Benchmark for Na2HfSi2O7 (P-1)

### Volume
| source | value | notes |
|---|---|---|
| r2SCAN+rVV10 | 12.11 Å³/atom | calculated |
| the RPA on the volume (on PBEsol's orbitals) | 12.39 Å³/atom | calculated |
| r²SCAN | 12.37 Å³/atom | calculated |
| experiment | 12.39 Å³/atom | 293 K, diffraction |